1. MgB$_2$SiO$_6$ (#148): DFT (r2SCAN) formation energy per atom -2.8 eV atom⁻¹
2. AgAlSTe (#24): DFT (LDA) average volume per atom 24 Å3/atom
3. Na$_2$AcYS$_4$ (#10), at 1.5 GPa: hybrid DFT (HSE06) frequency of the lowest Γ-point optical mode (negative values denote imaginary frequencies) 60.95 cm⁻¹
4. AgBSnO4 (I-4): DSH calculated bandgap 3.9 eV
5. MgNb$_2$Rh$_3$ (#123): PET-OMat-S (machine-learned potential) (remark: without LO-TO splitting) ω$_{max}$(Γ) 291 cm⁻¹
6. Cd$_5$HgS$_4$Te$_2$ (#1): Stillinger-Weber (force field) frequency of the lowest Γ-point optical mode (negative values denote imaginary frequencies) 63.73 cm⁻¹
7. Ba$_3$PtO$_4$ (#139): MACE-MPA-0 (machine-learned potential) (remark: without LO-TO splitting) ω$_{max}$(Γ) 520 cm⁻¹
8. Rb$_2$In$_4$IClBr$_4$ (#65): DFT (PBEsol) (remark: doubtful: the cell and its end members may not have kept one structure) formation energy referenced to the I4/mmm phases of RbIn$_2$ClBr$_2$ and RbIn$_2$IBr$_2$ 7.491 meV per atom
9. TiNbCu$_2$ (#123): hybrid DFT (HSE06) calculated bandgap 0.0 eV
10. Cu2Sc2STe3 (C2), +1.5% biaxial strain in the (100) plane: hybrid DFT (HSE06) calculated minimum direct band gap 1.155 eV, energy difference ΔE with respect to the unstrained lattice 2.882 meV per atom, ⟨σ$_∥$⟩ (tension positive) 1.273 GPa
11. VGe$_2$I$_6$ (#12): r2SCAN+rVV10 (remark: without LO-TO splitting) ω$_{max}$(Γ) 200 cm⁻¹
12. C15 NbCr$_2$ (#227), -2.4% [110] uniaxial strain: WC density of electronic states g(E) within roughly 0.2 eV on either side of the Fermi level 1.145 states/eV per atom
13. chalcostibite copper antimony disulphide: BEEF-vdW formation energy per atom -0.3 eV atom⁻¹ [experiment: formation enthalpy -126.9 kJ/mol, or -0.3288 eV/atom (powder, 298 K, EMF with a Cu+ solid electrolyte)]
14. RbBa$_2$O$_6$At (#148): PET-MAD-S 1.6 (machine-learned potential) frequency of the lowest Γ-point optical mode (negative values denote imaginary frequencies) 62.14 cm⁻¹
15. ZrTiZnGa (#119): hybrid DFT (HSE06) density of electronic states g(E) within roughly 0.2 eV on either side of the Fermi level 0.624 states/eV per atom, Fermi velocity averaged over the Fermi surface 3.788 10⁵ m/s
16. C11b Cr$_2$Al (#139), +1% [100] uniaxial strain: DFT (r2SCAN) frequency of the lowest Γ-point optical mode (negative values denote imaginary frequencies) 232.1 cm⁻¹